Formula, Space group, Method, Remark, Magnetization M [Bohr magnetons per atom], measured
Cs6RhPd23Te12, Immm, r2SCAN, the magnetic order is undecided, 0.05, -
YTh3C4, R-3m, r2SCAN, -, 0.00, -
Mg3Ga6As8, P-42m, r2SCAN, -, 0.00, -
Ni2Co3O8, C2/m, r2SCAN, -, 0.00, -
CsAlTe2, C2/c, r2SCAN, -, 0.00, -
In4AsP3, I-42m, HSE06+D3, -, 0.00, -
silicon(IV) selenide, P42/nmc, r2SCAN, -, 0.00, -
CaScAlSiO6, P21/c, r2SCAN, -, 0.00, -
Co3Zn4, I4/mmm, r2SCAN, -, 0.72, -
pyrochlore Y2Mn2O7, -, r2SCAN+U, -, 0.55, "saturation moment per atom 0.4818 μB (powder, 5 K, magnetization versus field)"
ZrCu4Si2, P42/mnm, r2SCAN, -, 0.00, -
ZrNbCAs, P-6m2, r2SCAN, -, 0.00, -
Sc2RuAl, Fm-3m, r2SCAN, -, 0.00, -
Ba2Sr3BiCuTi5O18, P3, r2SCAN, the magnetic order is undecided, 0.07, -
MgHg3S4, P-43m, HSEsol, -, 0.00, -
CuMgAsO4, Cmcm, r2SCAN, -, 0.00, -